Q: What does PBEsol+DMFT give for manganese tetraboride (MnB4) (Immm) (strained +4.5% in shear between [001] and [100])?
A: The largest long-lived d-shell local moment in the paramagnetic state is 0.456 Bohr magnetons, the instantaneous d-shell moment (maximum over sites) is 1.802 Bohr magnetons and the ratio of the quasiparticle effective mass to the band mass is 1.995.

Task: estimate the rVV10 result for C4HN5 (P21/c) (uniaxial strain ε = +0.5% along [100]).
Answer: mean atomic volume 12 Å³ per atom
As measured, unstrained C4HN5 (P21/c) has a volume of 12.72 Å³/atom (200 K, diffraction).

Q: What does DFT (PBEsol) give for K2CaCd2Te4 (C2/m)?
A: The mean atomic volume is 33 Å³ per atom.

Task: estimate the AM05 result for InAlPSb (P3m1).
Answer: calculated E_g 0.0 eV

Task: estimate the mBEEF result for VTaCTe2 (P3m1) (remark: doubtful: it includes the strain energy of another functional's geometry).
Answer: ΔH_f -0.4 eV atom⁻¹

Task: estimate the HSE06+D3(BJ) result for elemental sulfur (S) (I4/mmm) (P = 1 GPa) (remark: without LO-TO splitting).
Answer: highest optical phonon frequency at Γ 781 cm^-1
As measured, S (Fddd) at ambient pressure has a highest zone-centre phonon of 476.8 cm⁻¹ (vibrational spectroscopy below 20 K).

Q: What does HSE06 hybrid DFT give for K5AgO2Se (P4/mmm)?
A: The C13 is 16.07 GPa, the C33 is 57.69 GPa, the C44 is 7.80 GPa, the Poisson's ratio from the Hill-averaged bulk and shear moduli is 0.302, the longitudinal wave velocity of the polycrystalline aggregate is 3.907 km/s and the polycrystalline transverse sound velocity is 2.082 km/s.

Q: What does HSE06+D3 give for Lu2S3 (R-3m) (on the lattice of Sc2S3)?
A: The calculated min. direct gap is 3.089 eV and the median photon energy hν for optical transitions is 6.915 eV.

Task: estimate the HSE06 hybrid DFT result for ordered CuS0.75Se0.25 (P-4m2).
Answer: calculated E_g 0.0 eV

Task: estimate the SevenNet-0 (machine-learned potential) result for Nb2Co3Ge (P63/mmc).
Answer: ΔH_f -0.3 eV atom⁻¹

Task: estimate the r2SCAN meta-GGA result for WC-type niobium(III) nitride (P-6m2) (P = 1.5 GPa).
Answer: mean atomic volume 11 Å³ per atom
When NbN (P-6m2) at ambient pressure is measured, the volume is 10.44 Å³/atom (diffraction).

Task: estimate the PET-OMAD-S (machine-learned potential) result for YIn3N4 (Pm-3m).
Answer: Voigt–Reuss–Hill shear modulus 100.2 GPa, Young's modulus (Voigt–Reuss–Hill average) 248.3 GPa, C11 277.9 GPa, C12 98.98 GPa, C44 108.1 GPa and Poisson's ratio from the Hill-averaged bulk and shear moduli 0.239

Q: What does HSE06 hybrid DFT give for Pb3Cd2S2Te3 (Cm) (in the unit cell of Pb3Zn2S2Te3)?
A: The calculated min. direct gap is 0.770 eV.

Q: What does r2SCAN meta-GGA give for La2Pt3ZnSn4 (P-4m2) (biaxial ε_∥ = +1.5%, (001) plane) (remark: doubtful)?
A: The energy difference ΔE with respect to the unstrained lattice is 3.180 meV/atom.

Task: estimate the rev-vdW-DF2 result for SnPTe3 (P21/m).
Answer: DOS within ~0.2 eV of E_F 0.409 states/eV per atom

Task: estimate the revTPSS result for BaTaO3 (Pm-3m).
Answer: DOS within ~0.2 eV of E_F 0.234 states/eV per atom